ordered In0.5Ga0.25Al0.25N (Pm, No. 6), +1% strain applied along the [010] axis by LDA -> volume 13.0 Å³ per atom
InGa3AlN5 (P1), P1 order with 60% unlike pairs by HSE06@PBE -> theoretical band gap 2.44 eV
LaLuO3 (P3m1), -0.75% biaxial strain in the (0001) plane by PBE+D3(BJ) -> energy relative to the unstrained cell 1.426 meV/atom, mean in-plane stress, positive in tension -2.062 GPa
Ge2STe (R3m), +0.5% biaxial strain in the (10-10) plane by GGA-PBEsol -> volume 22.6 Å³ per atom
BaPbSn2O6 (P4/mmm, No. 123) by GGA-PBEsol -> volume 13.8 Å³ per atom
CsAgO (I4/mmm) by PBE+D4 -> mean electron effective mass 0.50 electron masses
Hg3S2Te (C2) by PBE+D3 -> volume 26.8 Å³ per atom
ordered CdS0.5Se0.25Te0.25 (Cmmm, No. 65) by PET-OMAD-S (machine-learned potential) (remark: without LO-TO splitting) -> highest zone-center phonon frequency 196 cm⁻¹
chromium antimony trisulfide (CrSbS3), two-dimensional (2D) nanosheet, isotropic in-plane strain of +1.2% by CHGNet 0.3.0 (machine-learned potential) -> energy relative to the unstrained cell 1.026 meV/atom, mean in-plane stress, positive in tension 0.497 N/m
EuMnCoAs2 (I-4m2), +2.4% uniaxial strain along [110], other dimensions held by GGA-PBEsol -> net magnetic moment 1.37 μB per atom
ordered Mg0.5Zn0.5O (P4/mmm, No. 123) by PBE0@PBE -> theoretical band gap 4.22 eV [experiment: Mg0.5Zn0.5O (alloy): band gap = 4.5 eV (film, metastable solid solution)]
Ru2P (Fm-3m) by GGA-PBEsol (remark: without LO-TO splitting) -> highest zone-center phonon frequency 370 cm⁻¹
CuAu-I ordered In0.5Ga0.5As (P-4m2, No. 115), +3% strain applied along the [110] axis by AM05 (remark: without LO-TO splitting) -> highest zone-center phonon frequency 234 cm⁻¹
LaSb5O12 (R-3m, No. 166), biaxially strained by -1.2% in the (0001) plane by revPBE -> energy relative to the unstrained cell 2.771 meV/atom, mean in-plane stress, positive in tension -2.456 GPa
zinc selenide (ZnSe) by Stillinger-Weber (force field) -> volume 22.8 Å³ per atom [experiment: volume = 22.76 Å³/atom (diffraction)]
SnHfS4, two-dimensional (2D) nanosheet by optB88-vdW (remark: doubtful: the gap is so narrow that the bands may be inverted) -> hole mass (harmonic mean over directions) 0.310 m_e